Computed values

We ran r2SCAN on BeO [P63/m] (at 6 GPa) and found that its calculated smallest valence-to-conduction band gap at the same k-point is 7.301 eV. In the lab, BeO (wurtzite, P63mc) at ambient pressure shows a band gap of 10.6 eV.

We ran HSE06 on MoMnAl [I4mm] (remark: without LO-TO splitting) and found that its highest optical phonon frequency at Γ is 384 cm⁻¹.

We ran CAM-B3LYP on ZnVCaF6 [P312, no. 149] (+2.4% equibiaxial strain in (0001)) and found that its net magnetic moment μ is 0.33 μB per atom.

We ran r2SCAN on CoSi [Pnma, no. 62] (+2.4% equibiaxial strain in (001)) and found that its average volume per atom is 11.7 Å3/atom.